DFT results

delafossite CuInO2 (R-3m), +1.2% shear strain between [0001] and [1-100] by GGA-PBEsol → lowest zone-center optical phonon frequency (negative if imaginary) 125.0 cm^-1
tetragonal Ba2Sn (I4/mmm) by GGA-PBEsol → bulk resistivity × MFP, c direction 46.63 10⁻¹⁶ Ω m²
monoclinic Ba2LaNbO6 (C2/m) by DD-RSH-CAM+SOC → computed smallest valence-to-conduction band gap at the same k-point 5.856 eV
rhombohedral Cd5S2Se2Te (R3m) by r²SCAN+D3(BJ) → CBM effective mass 0.11 m0
trigonal HgMg2S4Zn (P3m1), at 2 GPa by WC → volume per atom 21.8 Å^3/atom
NiCu3Ag2 (P-3m1) by r²SCAN → formation enthalpy 0.17 eV per atom
monoclinic MoRu2 (C2/c), cell parameters taken from MoNi2 by HSE06 → computed energy band gap 0.00 eV
GaAl2As3 (Immm) by LDA → lowest zone-center optical phonon frequency (negative if imaginary) 79.52 cm^-1
monoclinic HfS5SeTiZr (Cm) by OFR2 → direction-averaged hole mass m_h (harmonic mean) 0.312 m0
Ba2IrNiO6 (Fm-3m), +3% biaxial strain in the (001) plane by GGA-PBEsol → electron spin polarization in an energy window around E_F 28.47 %, maximum site-projected spin moment 1.635 Bohr magnetons
orthorhombic HgPb2S4Sn (Pmm2) by r²SCAN → formation enthalpy -0.45 eV per atom
rhombohedral GaInLa2O6 (R-3) by GGA-PBEsol → low-frequency dielectric constant 53.0
rhombohedral FeNaS3 (R-3), (0001)-plane biaxial strain: -1% by GGA-PBEsol → volume per atom 18.4 Å^3/atom
monoclinic BiNa2Te4Y (P2/m), (100)-plane biaxial strain: -1% by r²SCAN → lowest zone-center optical phonon frequency (negative if imaginary) 39.79 cm^-1, mean electronic dielectric constant ε_∞ 8.704, long-wavelength refractive index n_∞ averaged over polarisation directions 2.950
tetragonal Ag2ScY (P4/mmm) by HSEsol → volume per atom 21.4 Å^3/atom
CaRh3Ga2 (P6/mmm) by rev-vdW-DF2 → volume per atom 17.2 Å^3/atom
InGeTe2 (R-3m), +1.5% biaxial strain in the (0001) plane by rev-vdW-DF2 (remark: without LO-TO splitting) → top zone-centre optical mode 138 cm^-1
tetragonal Nb5Ta2 (I4/mmm) by GGA-PBEsol → formation enthalpy 0.00 eV per atom
tetragonal Pd2PtZr (P4/mmm) by GGA-PBEsol → Debye temperature (elastic) 361.6 K
rhombohedral F3SSc3Se2 (R32) by r²SCAN → CBM effective mass 0.37 m0
rhombohedral BiCsF6Rb2 (R3) by GGA-PBEsol → computed energy band gap 4.87 eV
ScNi2In (Immm) by r²SCAN (remark: doubtful: the average over energy may be far from the value at the Fermi level itself, and can even change the other way) → average DOS within approximately ±0.4 eV of the Fermi level 0.647 states/eV per atom
trigonal Hg4Pb3S4Sn (P3m1) by HSE06 (remark: doubtful: it relaxed to a cell whose proportions differ from the given one's by over 8%) → formation enthalpy -0.24 eV per atom
tetragonal At2Cs2K2O (I4/mmm) by SG4 → volume per atom 41.9 Å^3/atom
CuCNSe (R3m), on the lattice of CuCNS by DD-r²SCANH → computed smallest valence-to-conduction band gap at the same k-point 3.734 eV
LiScAuIn (F-43m) by PET-MAD-S 1.6 (machine-learned potential) → G_VRH 39.06 GPa, VRH Young's modulus 101.4 GPa, C11 106.3 GPa, C12 72.36 GPa, C44 67.59 GPa, polycrystalline Poisson's ratio ν (Hill average) 0.298
monoclinic silver antimonate (C2/m) by HSE06 → volume per atom 14.3 Å^3/atom [expt.: AgSbO3 (Fd-3m): volume = 13.44 Å³/atom (298 K, diffraction)]
tetragonal AuPtSc (I4mm) by TM → average DOS within approximately ±0.2 eV of the Fermi level 0.503 states/eV per atom, Fermi velocity averaged over the Fermi surface 4.827 10⁵ m/s
monoclinic AlAu3Ga2O6 (C2/m) by GGA-PBEsol → volume per atom 11.7 Å^3/atom
tetragonal PbSb4SnZn2 (I-4) by GGA-PBEsol → computed energy band gap 0.00 eV
ZrAgZn (P-6m2) by HISS → computed energy band gap 0.00 eV
tetragonal ordered Hg0.5Zn0.5Te (P-4m2) by HISS → computed energy band gap 1.20 eV